With a learned potential, which relaxed it where DFT didn't, we obtain for Sc2Zr3Ge3B [P63/mcm, #193] a MLIP-optimized volume of 17.62 Å^3/atom, a MLFF formation energy at the MLFF-optimized geometry of -0.892 eV/atom and an E_hull (ML potential only, no DFT relaxation) of 32 meV per atom.
With r2SCANh, we obtain for Ba2CaPoO6 [P1, #1] a theoretical band gap of 3.22 eV.
With DFT-r2SCAN, we obtain for Lu4Ag4O9 [Pm, #6] a magnetization M of 0.00 μB/atom.
In the lab, SrHgO2 (P3221) shows a volume of 20.14 Å³/atom (diffraction). With HSEsol, we obtain for SrHgO2 [P63/mmc, #194] a volume of 19.7 Å^3/atom.